DFT results

Task: estimate the r2SCAN+D4 result for nitronium nitrate (N2O5) in P63/mmc (at 0.5 GPa).
Answer: cell volume per atom 11.1 A^3/atom
When N2O5 (P63/mmc) at ambient pressure is measured, the volume is 11.89 Å³/atom (diffraction).

Q: What does DFT-r2SCAN give for LaYAgAl in P4mm?
A: The cell volume per atom is 25.6 A^3/atom.

Task: estimate the TM result for NiPt₃S₄ in Fmmm.
Answer: cell volume per atom 17.7 A^3/atom

Q: What does DFT-PBEsol give for Cs₂TaOBr₅ in I4mm (pressurized to 1.5 GPa)?
A: The cell volume per atom is 30.1 A^3/atom.

Task: estimate the DFT (LDA) result for TiCo₃ in Fm3̄m.
Answer: cell volume per atom 11.1 A^3/atom
In the lab, TiCo3 (Pm-3m) shows a volume of 11.38 Å³/atom (diffraction).

Q: What does DFT-r2SCAN give for SrAg₆As₂ in P4/mmm (pressurized to 6 GPa)?
A: The cell volume per atom is 18.8 A^3/atom.

Q: What does r2SCAN+rVV10 give for CO2 in Cmce (remark: doubtful)?
A: The cell volume per atom is 13.5 A^3/atom.
When CO2 (Pa-3) is measured, the volume is 14.82 Å³/atom (150 K, diffraction).

Task: estimate the PET-OMat-S (machine-learned potential) result for HfW₂AlC₂ in P6₃/mmc.
Answer: cell volume per atom 13.0 A^3/atom

Q: What does DFT-PBEsol give for Ca₂Ni₂Al in Immm?
A: The cell volume per atom is 19.1 A^3/atom.

Q: What does DFT-r2SCAN give for HfWCSi in R3m?
A: The cell volume per atom is 14.2 A^3/atom.

Q: What does DFT-PBEsol give for Si₂CO₆ in C2 (biaxially strained by +1.5% in the (001) plane)?
A: The cell volume per atom is 10.6 A^3/atom.

Q: What does DFT-r2SCAN give for Ba₅Bi₂OSe in P4/mmm?
A: The cell volume per atom is 38.1 A^3/atom.

Task: estimate the HISS result for TaWAs2 in Imm2.
Answer: cell volume per atom 16.3 A^3/atom

Task: estimate the HSE06+D3 result for C₂₀H₁₆Br₂ in P1̄ (biaxially strained by -1.6% in the (001) plane).
Answer: cell volume per atom 10.4 A^3/atom
In the lab, unstrained C20H16Br2 (P-1) shows a volume of 10.60 Å³/atom (133 K, diffraction).

Q: What does SOGGA give for HgBe3S3Te in R3m?
A: The cell volume per atom is 18.1 A^3/atom.

Q: What does PET-OMat-S (machine-learned potential) give for RuCuAl in Imma (+1% strain applied along the [001] axis)?
A: The cell volume per atom is 13.2 A^3/atom.

Q: What does DFT-r2SCAN give for AsTe₂ in C2/m?
A: The cell volume per atom is 29.7 A^3/atom.

Q: What does PET-OMat-S (machine-learned potential) give for ScHf₂Fe₉ in R3̄m (-1.5% strain applied along the [0001] axis)?
A: The cell volume per atom is 13.4 A^3/atom.

Q: What does PET-OMat-S (machine-learned potential) give for B₃AlP₃As in Pmm2?
A: The cell volume per atom is 14.2 A^3/atom.

Q: What does DFT-PBEsol give for ordered Zr₀.₇₅Ti₀.₂₅Se₂ in P4̄3m?
A: The cell volume per atom is 22.7 A^3/atom.

Q: What does DFT-r2SCAN give for PbSn4Se5 in C2/m (+1.2% biaxial strain in the (001) plane)?
A: The cell volume per atom is 28.1 A^3/atom.

Task: estimate the DFT (LDA) result for YGa₃ in Pm3̄m (biaxially strained by -1% in the (001) plane).
Answer: cell volume per atom 17.7 A^3/atom

Q: What does PET-OMat-S (machine-learned potential) give for LaY₂Co₂B₂O₃ in I4/mmm (biaxially strained by +1% in the (001) plane)?
A: The cell volume per atom is 12.7 A^3/atom.

Task: estimate the vdW-DF2 result for BSeS in P-1.
Answer: cell volume per atom 25.2 A^3/atom

Q: What does optPBE-vdW give for Ir₃Si₄ in R3̄m?
A: The cell volume per atom is 15.8 A^3/atom.

Q: What does HSE06+D3 give for Ga₈TeSe₄S₃ in P3m1 (biaxially strained by -1.6% in the (0001) plane)?
A: The cell volume per atom is 23.9 A^3/atom.

Task: estimate the DFT-r2SCAN result for tantalum phosphide in I4₁md (biaxially strained by -1.5% in the (100) plane).
Answer: cell volume per atom 15.5 A^3/atom

Task: estimate the rigid-ion Morse (force field) result for BaCu2O2 in I41/amd (+1% biaxial strain in the (001) plane) (remark: doubtful: it relaxed to a cell whose proportions differ from the given one's by over 8%).
Answer: cell volume per atom 16.3 A^3/atom
Experiment gives unstrained BaCu2O2 (I41/amd) a volume of 16.48 Å³/atom (diffraction).

Q: What does MACE-MPA-0 (machine-learned potential) give for Ag2InGaSeTe3 in Cm (Cm order with 67% unlike pairs)?
A: The cell volume per atom is 31.8 A^3/atom.

Task: estimate the DFT-r2SCAN result for Pd7In in I4/mmm (at 2.5 GPa).
Answer: cell volume per atom 15.3 A^3/atom

Task: estimate the GFN1-xTB (tight binding) result for ordered Sn₀.₄Ge₀.₃Si₀.₃ in Imm2 (biaxially strained by -4.5% in the (001) plane).
Answer: cell volume per atom 25.8 A^3/atom

Task: estimate the DFT-HSE06 result for AuSnSb in F4̄3m.
Answer: cell volume per atom 25.9 A^3/atom